DFT results

Q: What does PBEsol give for tetragonal BaBe2Sb2 in I4/mmm (remark: without LO-TO splitting)?
A: The highest optical phonon frequency at Γ is 450 cm^-1.

Q: What does PET-OMat-S (machine-learned potential) give for Sc4Nb4Sn3Ge in I4mm (remark: without LO-TO splitting)?
A: The highest optical phonon frequency at Γ is 242 cm^-1.

Q: What does PBEsol give for tetragonal Li2MgZnBi2 in P-4m2 (lattice fixed to that of Li2MgZnSb2) (remark: without LO-TO splitting)?
A: The highest optical phonon frequency at Γ is 354 cm^-1.

Task: estimate the LDA result for rhombohedral antimony (under biaxial strain of -0.5% in the (11-20) plane) (remark: without LO-TO splitting).
Answer: highest optical phonon frequency at Γ 148 cm^-1
As measured, Sb (R-3m) has a highest zone-centre phonon of 150 cm⁻¹ (at room temperature, by Raman spectroscopy, on crystalline antimony of 99.999% purity).

Task: estimate the PBEsol result for orthorhombic Cs4Na2Li2TeSe3 in Fmm2 (at 3 GPa) (remark: without LO-TO splitting).
Answer: highest optical phonon frequency at Γ 324 cm^-1

Task: estimate the PBEsol result for monoclinic In2Al2N3P in Cm (uniaxially strained by +1.5% along [001]) (remark: without LO-TO splitting).
Answer: highest optical phonon frequency at Γ 667 cm^-1

Q: What does MACE-MPA-0 (machine-learned potential) give for SrPt2GaAl in I-4m2 (remark: without LO-TO splitting)?
A: The highest optical phonon frequency at Γ is 241 cm^-1.

Q: What does PET-OMat-S (machine-learned potential) give for ScFeB2O6 in R-3 (remark: not the ground state; without LO-TO splitting)?
A: The highest optical phonon frequency at Γ is 1190 cm^-1.